DFT results

Crystal & Symmetry & Case & Theory & Volume [Å^3/atom] & lab value \\
\hline
TiNb2Mo3 & Cmmm & -0.75% biaxial strain in the (010) plane & r2SCAN meta-GGA & 16.3 & - \\
Co$_{2}$C & Pbcn & - & DFT (PBEsol) & 8.8 & Co2C (Pnnm): volume = 9.38 Å³/atom (diffraction) \\
Hf4Si2CN & P-3m1 & - & DFT-LDA & 14.5 & - \\
YOs2GeP & I4mm & - & DFT (PBEsol) & 16.5 & - \\
Pt5Cu7 & Cmmm & - & DFT (PBEsol) & 13.1 & - \\
Pt5NiPd4 & P4/mmm & - & DFT (PBEsol) & 14.3 & - \\
TiTa$_{4}$SSe$_{9}$ & R3m & - & rVV10 & 22.6 & - \\
InTlAg$_{2}$Sr$_{12}$ & Cmmm & - & MACE-MPA-0 (machine-learned potential) & 43.6 & - \\